Compound  Space group  Case  Method  Atomic volume [Å³ per atom]  observed
hcp Co  No. 194  -  PBEsol  10.3  volume = 11.08 Å³/atom (diffraction)
In2GaPSb2  Imm2  -  PBE  30.6  -
AgYO<sub>2</sub>  No. 194  +1.2% biaxial strain in the (0001) plane  PET-OMAD-S+D3(BJ) (machine-learned potential)  16.1  -
TiZr<sub>2</sub>HfO<sub>8</sub>  No. 121  -1.5% uniaxial strain along [100]  PBEsol  10.8  -
Ga<sub>3</sub>InO<sub>6</sub>  No. 146  -1.6% biaxial strain in the (0001) plane  PBEsol  10.2  -
SnZnO<sub>2</sub>  No. 99  at 2 GPa  PBE+D3  16.1  -
As2AlN3  R3  -  PBEsol  13.1  -
cubic BAs  No. 216  -0.8% biaxial strain in the (001) plane  GFN1-xTB (tight binding)  12.9  unstrained BAs (F-43m): volume = 13.63 Å³/atom (diffraction)
ZnKCO<sub>3</sub>F  No. 187  -  PET-OMat-S (machine-learned potential)  13.1  ZnKCO3F (P-6c2): volume = 13.02 Å³/atom (293 K, diffraction)
Zn<sub>4</sub>Cd<sub>3</sub>MgO<sub>8</sub>  No. 156  +1% biaxial strain in the (0001) plane  PBEsol  13.5  -
GaInSb<sub>2</sub>  No. 156  -  PET-OMat-S (machine-learned potential)  33.4  -
GaAlPSb  Pmm2  -1% biaxial strain in the (010) plane  LDA  23.5  -
AgLiCl<sub>2</sub>  No. 166  -1% uniaxial strain along [0001]  r2SCAN  19.2  -
CoZrAs  No. 131  -  r2SCAN  17.1  -
YLu3Ni4Sb4  P-43m  at 6 GPa  r2SCAN+rVV10  19.1  -
CuMgCaS<sub>3</sub>  No. 189  -  PET-MAD-S 1.6 (machine-learned potential)  20.7  -